cuprite (cuprous oxide), biaxially strained by +1.5% in the (001) plane by DFT-PBEsol (remark: without LO-TO splitting) -> highest zone-center phonon 655 cm-1 [expt.: unstrained Cu2O (Pn-3m): highest zone-centre phonon 79 meV (Γ4- (Γ15-) mode)]
Zn3S2Se in P3m1, -2.4% biaxial strain in the (11-20) plane by DFT-PBE (remark: without LO-TO splitting) -> highest zone-center phonon 332 cm-1
Au3Cu in Pm-3m, +1.5% biaxial strain in the (001) plane by EAM (force field) (remark: without LO-TO splitting) -> highest zone-center phonon 155 cm-1
Ge4C in I-4m2, tetragonal by GFN1-xTB (tight binding) (remark: without LO-TO splitting) -> highest zone-center phonon 462 cm-1
Li2O (lithium oxide) in Fm-3m, cubic, biaxially strained by +2.4% in the (110) plane by DFT-PBEsol (remark: without LO-TO splitting) -> highest zone-center phonon 527 cm-1 [expt.: unstrained Li2O (antifluorite, Fm-3m): highest zone-centre phonon 520 cm⁻¹ (powder, Raman spectroscopy)]
TlBiCl4 in Cmmm, orthorhombic by DFT-PBEsol (remark: without LO-TO splitting) -> highest zone-center phonon 254 cm-1
LaPd2Ge2 in I4/mmm, tetragonal, P = 6 GPa by PET-MAD-S 1.6 (machine-learned potential) (remark: without LO-TO splitting) -> highest zone-center phonon 241 cm-1
cubic strontium stannate by MACE-MPA-0+D3(BJ) (machine-learned potential) (remark: without LO-TO splitting) -> highest zone-center phonon 679 cm-1
zincblende boron phosphide in F-43m, cubic by DFT-PBE (remark: without LO-TO splitting) -> highest zone-center phonon 800 cm-1 [expt.: highest zone-centre phonon 794 cm⁻¹ (zinc blende, 300 K, Raman scattering)]
HfNbC2 in P4/mmm, tetragonal, biaxially strained by -0.8% in the (100) plane by DFT-PBE (remark: without LO-TO splitting) -> highest zone-center phonon 632 cm-1
HfWZr2Si4 in Pm, monoclinic by PET-OMat-S (machine-learned potential) (remark: without LO-TO splitting) -> highest zone-center phonon 404 cm-1
Fe3CoNi8 in Pmmm, orthorhombic by EAM (force field) (remark: without LO-TO splitting) -> highest zone-center phonon 311 cm-1